Calculated properties

When Pt₂B in No. 194 is calculated with SCAN, the mean atomic volume is 12.6 A^3/atom.
When bixbyite-type dithulium trisulfide is calculated with DFT-PBE, the formation energy is -2.10 eV/atom.
Experiment gives PbSO4 (Pnma) a cohesive energy of 2390.4 kJ/mol (298 K). We ran DFT-r2SCAN on barite-type plumbous sulfate and found that its E_coh is 4.41 eV/atom.
In experiments on SeO2 (P42/mbc), the volume is 14.58 Å³/atom (139 K, diffraction). We ran B3LYP on SeO2 in P42/mbc and found that its mean atomic volume is 16.8 A^3/atom.